Within r2SCAN+SOC, Ca substituting for Ba (site 2 of 2) in Ba3Sc2BiO9 (P-3m1) (1 in 6) (remark: doubtful: it includes the strain energy of another functional's geometry) is found to have a substitution energy of 0.59 eV. Within DFT (PBEsol), Ag2AuMg3(101) surface (P4/mmm, #123) (9.3 Å thick) is found to have a near-Fermi-level density of states (DOS, window half-width ≈ 0.2 eV) of 0.361 states/eV per atom. Within DFT (r2SCAN), a Mg dopant on a Ti site (MgTi) in Al8PdTi2 (P4/mmm, #123) (1 of 8 replaced) (remark: doubtful) is found to have a substitution energy of 1.65 eV. Within DFT (r2SCAN), a Nb dopant on a Si site (NbSi) in C-type lutetium pyrosilicate (1 of 6 replaced) is found to have a calculated largest spacing between adjacent energy levels near the Fermi level of 3.897 eV and a calculated occupied-unoccupied gap of 0.899 eV. In experiments on undoped Lu2Si2O7 (C2/m), the optical gap is 7.15 eV (10 K, exciton peak in synchrotron VUV luminescence excitation). Within SOGGA, Ag5Lu (C2/m, #12) is found to have a volume per atom of 17.7 Å³/atom. A Zr dopant on a Mg site (ZrMg) in ringwoodite (magnesium orthosilicate) (1 of 8 replaced) was studied in DFT (PBEsol), where its substitution energy equals 2.68 eV. Hg2Cd2MgSe5(100) surface (I-4m2, #119) (8.6 Å thick) was studied in WC, where its γ_surf equals 0.33 J/m2. Within PET-OMAD-S+D3(BJ) (machine-learned potential), a neutral K vacancy (VK) in Ag3Na2KP2 (R-3m, #166) (supercell size: 32 atoms, reference: pure elements) is found to have an E_form of 2.25 eV.